Calculations on BiYO2Te in I4mm with PBE+D3(BJ) yield a lattice constant a of 3.940 Å, a lattice constant c of 12.47 Å, a density of 7.849 g/cm³, a mean distance to the nearest neighbour of 2.493 Å, a shortest distance from Te to its first shell of neighbours of 3.369 Å and a longest distance from Te to its first shell of neighbours of 4.341 Å.
Calculations on Ga3AlAs3Bi in Pm with PET-OMat-S (machine-learned potential) (remark: without LO-TO splitting) yield a top optical phonon of 334 cm-1.
With PBE0@PBE, we obtain for beta-K2SO4-type dibarium silicate a calculated smallest direct gap of 7.404 eV.
With DFT (r2SCAN), we obtain for RuIrSi4 in R-3m (remark: doubtful: it includes the strain energy of another functional's geometry) an energy of formation of -0.39 eV/atom.
With DFT-PBE, we obtain for MoCrB8 in C2/m (P = 9 GPa) a density of states within about 0.2 eV of the Fermi level of 0.097 states/eV per atom.
Calculations on Sc4In3N7 in R-3m (R-3m configuration, 29% heteroatomic pairs) with PET-OMAD-S (machine-learned potential) yield an energy of formation of -1.11 eV/atom.
With HSE06@PBE, we obtain for Al2B2N3P in Pmm2 a calculated smallest direct gap of 2.403 eV.
Calculations on tetragonal bismuthyl chloride in P4/nmm (ε_[001] = +2%, uniaxial) with GW (G₀W₀@PBE) yield a calculated band gap of 3.60 eV. In experiments on unstrained BiOCl (P4/nmm), the band gap is 3.22 eV.
With DFT (LDA), we obtain for GeSc4Te7 in P-3m1 a calculated smallest direct gap of 0.963 eV.
Calculations on InAlO3 in R3c with revPBE yield a calculated smallest direct gap of 2.352 eV.
With GW (G₀W₀@PBE), we obtain for Mg2AsI in P3m1 a calculated smallest direct gap of 2.595 eV.
With DFT (LDA), we obtain for iron monoxide (FeO) in I-4m2 (P = 1.5 GPa) a density of 5.921 g/cm³, a mean distance to the nearest neighbour of 1.871 Å, a shortest distance from Fe to its first shell of neighbours of 1.871 Å and a longest distance from Fe to its first shell of neighbours of 1.871 Å. Measurements on FeO (wüstite, Fm-3m) at ambient pressure find a density of 5.7 g/cm³.
With DFT-PBE, we obtain for Ti6GaPb in P-6m2 (P = 2 GPa) a lattice constant a of 5.815 Å, a lattice constant c of 4.713 Å, a density of 6.788 g/cm³, a mean distance to the nearest neighbour of 2.871 Å, a shortest distance from Ga to its first shell of neighbours of 2.883 Å and a longest distance from Ga to its first shell of neighbours of 2.908 Å.
With PET-OMat-S (machine-learned potential), we obtain for CuSe in P4/nmm (remark: doubtful: it includes the strain energy of another functional's geometry) an energy relative to the P63/mmc structure of 34.10 meV/atom.
Calculations on FeCo2 in P-6m2 (P = 8 GPa) with DFT-PBEsol (remark: doubtful) yield a lattice constant a of 2.419 Å, a lattice constant c of 11.59 Å, a density of 9.822 g/cm³, a mean distance to the nearest neighbour of 2.376 Å, a shortest distance from Co to its first shell of neighbours of 2.363 Å and a longest distance from Co to its first shell of neighbours of 2.419 Å.
Calculations on SrPbNb2O6 in P4/mmm (ε_[001] = +1%, uniaxial) with DFT-PBE yield a density of states within about 0.2 eV of the Fermi level of 0.325 states/eV per atom, an energy relative to the unstrained cell of 0.768 meV/atom and a uniaxial stress, positive in tension of 2.346 GPa.
Calculations on alpha-Ga2O3 in R-3c (+1.2% biaxial strain in the (0001) plane) with DFT-PBEsol yield a lowest optical phonon at the zone centre (negative if imaginary) of 149.0 cm⁻¹, a mean electronic relative permittivity of 4.523, a long-wavelength refractive index (mean over directions) of 2.127 and a birefringence (extraordinary less ordinary index) of -0.045. In the lab, Ga2O3 (R-3c) shows a refractive index of 2.01 (film, 269 nm, at 633 nm, spectroscopic ellipsometry). In the lab, unstrained Ga2O3 (α, corundum, R-3c) shows an electronic permittivity of 3.69.
Calculations on InF3 in Pm-3m (-1% biaxial strain in the (110) plane) with DFT (LDA) (remark: doubtful) yield a hole mass (harmonic mean over directions) of 2.712 m_e.
With DFT-PBE, we obtain for tantalum(V) oxide (Ta2O5) in Cmmm a lowest optical phonon at the zone centre (negative if imaginary) of -38.95 cm⁻¹.
Calculations on GaAl3N4 in P3m1 with DFT-PBE yield a density of 3.931 g/cm³, a mean distance to the nearest neighbour of 1.914 Å, a lattice constant a of 3.150 Å, a lattice constant c of 10.16 Å and a mean distance from the Ga site to its 4 nearest neighbours of 1.953 Å.
With mBJ, we obtain for tetragonal lead titanium oxide ((110) biaxial strain, ε = +1%) (remark: doubtful) a mean electron mass of 1.14 m_e.
With DFT-PBE, we obtain for MgCdZnO3 in Imm2 (ε_[100] = +1.5%, uniaxial) a lattice constant a of 3.423 Å, a lattice constant b of 3.395 Å, a lattice constant c of 14.22 Å, a density of 5.025 g/cm³, a mean distance to the nearest neighbour of 2.043 Å and a shortest distance from O to its first shell of neighbours of 1.999 Å.
Calculations on BaSrNiO3 in Imm2 with CHGNet 0.3.0 (machine-learned potential) yield a volume of 16.4 Å³/atom.
Calculations on manganese(IV) oxide (MnO2) in P4_2nm with r²SCAN+rVV10 yield a largest spin moment on one atom of 2.719 μB. When MnO2 (rutile, P42/mnm) is measured, the ordered moment is 2.34 μB (for Mn, neutron scattering).
Calculations on Co4GeSi3 in R3 (at 5 GPa) with PBE+rVV10L yield a volume of 10.9 Å³/atom.
Calculations on CaPbNb2O6 in P4/mmm with vdW-DF-cx yield a density of states within about 0.2 eV of the Fermi level of 0.326 states/eV per atom.
Calculations on IrPt in Pm-3m with LAK yield a calculated band gap of 0.00 eV.
With MACE-MPA-0 (machine-learned potential), we obtain for MnGeS2 in C2/m (-1.5% biaxial strain in (001), no Poisson relaxation) an energy relative to the unstrained cell of 3.479 meV/atom and a mean in-plane stress, positive in tension of -2.007 GPa.
With vdW-DF2, we obtain for anti-K2NiF4-type Sr4Sb2O ([100]–[001] shear strain: +2.25%) a calculated smallest direct gap of 1.390 eV.
Calculations on Al4P3As in I-42m with GFN1-xTB (tight binding) yield a bulk modulus of 69 GPa.
Calculations on Sc2In3Al3N8 in Cmm2 with DFT (LDA) yield a lowest optical phonon at the zone centre (negative if imaginary) of 96.39 cm⁻¹.
With DFT-PBEsol, we obtain for NbZrO4 in P-4m2 (-1.5% biaxial strain in (110), no Poisson relaxation) a density of states within about 0.2 eV of the Fermi level of 0.633 states/eV per atom.